DFT results

PBE run on LaYF6 in P2/m finished: compression modulus = 69 GPa
PBE run on anatase-type tin dioxide, on the lattice of ZrO2 finished: average nearest-neighbour interatomic distance = 2.090 Å, mean distance between the tin site and the 6 closest atoms = 2.107 Å
PBEsol run on TaW in Cmme, orthorhombic, -1% biaxial strain in the (100) plane finished: volume per atom = 16.4 Å³/atom
RPBE run on rock salt hafnium nitride in Fm-3m, cubic (remark: without LO-TO splitting) finished: top zone-centre optical mode = 473 cm-1
WC run on BiSb5Te9, ultrathin sheet finished: conduction band minimum below the vacuum level = 4.28 eV
LDA run on awaruite (Ni3Fe) finished: mean density of states in a window of roughly ±0.2 eV centred on E_F = 0.803 states/eV per atom, average Fermi velocity = 2.747 10⁵ m/s, spin polarisation near the Fermi level = -59.36 %, largest local spin magnetic moment μ_spin = 2.788 μ_B [observed: ordered moment = 2.97 μB (for Fe, neutron diffraction)]
EAM (force field) run on TiWAl6 in P4/mmm, tetragonal (remark: doubtful: it relaxed to a cell whose proportions differ from the given one's by over 8%) finished: volume per atom = 16.8 Å³/atom
WC run on antiperovskite Mn3GaC, spins ferromagnetic finished: mean density of states in a window of roughly ±0.4 eV centred on E_F = 0.839 states/eV per atom, spin polarisation near the Fermi level = -31.30 %, largest local spin magnetic moment μ_spin = 1.339 μ_B [observed: Mn3GaC (cubic perovskite type, Pm-3m): ordered moment = 1.8 μB (for Mn, 4.2 K, antiferromagnetic state, neutron diffraction)]